Computed values

Task: estimate the PBEsol result for In3Ru (P4_2/mnm, tetragonal) ((110)-plane biaxial strain: -1%).
Answer: average volume per atom 21.8 Å³ per atom

Task: estimate the PET-OMAD-S (machine-learned potential) result for MgHg4SeTe4 (Imm2) (at 1 GPa) (remark: without LO-TO splitting).
Answer: top zone-centre optical mode 277 cm⁻¹

Q: What does HSE06 give for Hf2VS2Se4 (C2, monoclinic) (in the SnHf2S2Se4 lattice) (remark: doubtful)?
A: The calculated bandgap energy is 0.29 eV.

Q: What does LDA give for Ba2TeCl2 (P-3m1)?
A: The average volume per atom is 33.8 Å³ per atom.

Q: What does HSE06 give for CuPd (C2/m, monoclinic) (in the PdAu lattice)?
A: The calculated bandgap energy is 0.00 eV.
Experiment gives unstrained CuPd (Pm-3m) a band gap of 0 eV (metallic, no gap).

Task: estimate the LDA result for Ta2LuGe2 (I4/mmm, tetragonal).
Answer: heat of formation -0.50 eV atom⁻¹

Task: estimate the PBEsol result for AlPt2Sr (R-3m, rhombohedral).
Answer: bulk modulus 73 GPa

Q: What does PET-OMat-S (machine-learned potential) give for MnCu4In (F-43m) (+2% uniaxial strain along [110])?
A: The average volume per atom is 14.2 Å³ per atom.

Q: What does PBEsol give for CuCo3NbTa (R3m, rhombohedral)?
A: The min. optical phonon freq. at Γ (imag. as negative) is -85.11 cm⁻¹.

Q: What does HSEsol give for Hg2Mg2Se3Te (P3m1, trigonal) ((0001)-plane biaxial strain: +2%)?
A: The average volume per atom is 29.4 Å³ per atom.

Task: estimate the PET-MAD-S 1.6+D3(BJ) (machine-learned potential) result for Ca3SeC3 (P-6m2, hexagonal).
Answer: isotropic shear modulus μ (Hill approximation) 37.19 GPa, aggregate Young's modulus Y (VRH) 93.55 GPa, single-crystal elastic constant C11 117.9 GPa, single-crystal elastic constant C12 59.20 GPa, single-crystal elastic constant C13 23.90 GPa and single-crystal elastic constant C33 131.2 GPa

Q: What does r²SCAN+D3(BJ) give for Rb2PdF2IBr (Pm) (remark: doubtful)?
A: The directionally averaged hole effective mass (harmonic mean) is 1.241 m₀.

Task: estimate the SevenNet-0 (machine-learned potential) result for SnAgCa2 (Fm-3m, cubic).
Answer: average volume per atom 27.1 Å³ per atom

Q: What does r2SCAN give for CrTiNa2Se4 (P2/m, monoclinic) (remark: without LO-TO splitting)?
A: The top zone-centre optical mode is 278 cm⁻¹.

Task: estimate the HSE06 result for Ga2CaO4 (P2_1, monoclinic).
Answer: average volume per atom 13.8 Å³ per atom
When Ga2CaO4 (P21/c) is measured, the volume is 13.29 Å³/atom (diffraction).

Q: What does r2SCAN give for SnO2 (C2/m)?
A: The avg. NN distance at the Sn site (6 neighbors) is 2.072 Å.

Q: What does rVV10 give for Zr2S2SeTe (P3m1) (+1% biaxial strain in the (0001) plane) (remark: without LO-TO splitting)?
A: The top zone-centre optical mode is 296 cm⁻¹.

Q: What does B3LYP give for MoN2 (P6_3/mmc, hexagonal) (at 10 GPa)?
A: The calculated bandgap energy is 2.12 eV.

Task: estimate the BEEF-vdW result for BaTaN2 (R-3m).
Answer: heat of formation -0.84 eV atom⁻¹

Task: estimate the GW (G₀W₀@r²SCAN) result for Zn4Cd3Se7 (R3m, rhombohedral).
Answer: calculated direct band gap 1.746 eV

Q: What does PBEsol+D3(BJ) give for AlCu2BaS4 (I-42m, tetragonal)?
A: The calculated bandgap energy is 0.00 eV.

Q: What does MACE-MPA-0+D3(BJ) (machine-learned potential) give for MgZnSnO4 (Imma)?
A: The heat of formation is -2.14 eV atom⁻¹.

Task: estimate the MACE-MPA-0 (machine-learned potential) result for PtCoHf2Ge2 (P3m1, trigonal).
Answer: heat of formation -0.75 eV atom⁻¹

Q: What does PBEsol give for MgSr3Ge2 (Pn-3m, cubic)?
A: The heat of formation is -0.38 eV atom⁻¹.

Q: What does LDA give for orthorhombic Bi2SiO5 (Cmc2_1, orthorhombic) (-3% uniaxial strain parallel to [100])?
A: The calculated bandgap energy is 2.48 eV.

Q: What does r2SCAN give for Ti2LaBaO6 (P4/mmm, tetragonal)?
A: The calculated bandgap energy is 0.00 eV.

Q: What does PBEsol give for W3Mo5 (P4/mmm, tetragonal)?
A: The ρab (phonon-limited, 300 K) is 5.476 μΩ cm, the 300 K lattice-scattering resistivity along c is 6.383 μΩ cm, the λep is 0.337 and the conduction-electron mean free path at 300 K is 14.18 nm.

Q: What does r²SCAN+D3(BJ) give for AuLaS2 (Pnnm, orthorhombic) (remark: doubtful)?
A: The directionally averaged hole effective mass (harmonic mean) is 0.803 m₀.

Q: What does BEEF-vdW give for stannite-type ZnCu2GeS4?
A: The average volume per atom is 19.5 Å³ per atom.

Q: What does HSE06 give for NiMgO2 (P4/mmm, tetragonal)?
A: The magnetic moment per atom is 0.50 μ_B/atom.

Task: estimate the HSE06 result for CdCs2Cl3I (I4mm, tetragonal).
Answer: calculated bandgap energy 3.79 eV

Q: What does PBEsol give for Zn6ZrSc (P-6m2, hexagonal)?
A: The average volume per atom is 15.7 Å³ per atom.